Simulation summary

wurtzite mercuric telluride, (10-10) surface by r2SCAN+rVV10 → VBM depth below vacuum 5.05 eV; vs lab value: HgTe (F-43m): ionisation energy = 5.5 eV (photoelectric threshold)
Mg2 P2 Se6 in No. 148 by HSE06+D3 → atomic volume 22.4 Å³/atom; vs lab value: volume = 23.91 Å³/atom (diffraction)
LiCd2InTe4 in I-42m, (101) surface by r2SCAN+rVV10 → γ_surf 0.45 J m⁻²
In1 Sn3 Y2 in No. 38 by r2SCAN → E_form -0.61 eV/atom
C2 Ta2 Zr1 in No. 71, (010) surface by r2SCAN+rVV10 → vacuum work function 3.92 eV
Ag1 Ga1 Mg1 Se3 in No. 122 by HSE06 → computed minimum direct band gap 2.01 eV, computed E_g (with SOC) 1.95 eV
Bi6 Mo1 O12 in No. 148 by r2SCAN → ε_elec from r2SCAN 6.58
B1 Nb1 W1 in No. 63, (130) surface by r2SCAN → γ_surf 3.84 J m⁻²
Hf8C3N5 in I4/mmm by r2SCAN → modulus of elasticity in shear 196 GPa, Young's modulus E 474 GPa
Sn4(CO3)Cl6·H2O in P21/m by r2SCAN+rVV10 → E_form -1.25 eV/atom
In5 Pd2 Sc4 in No. 10 by r2SCAN → incompressibility 79 GPa
cubic yttria by r2SCAN → E_form -3.87 eV/atom; vs lab value: formation enthalpy = -1905 kJ/mol (cubic, 298 K)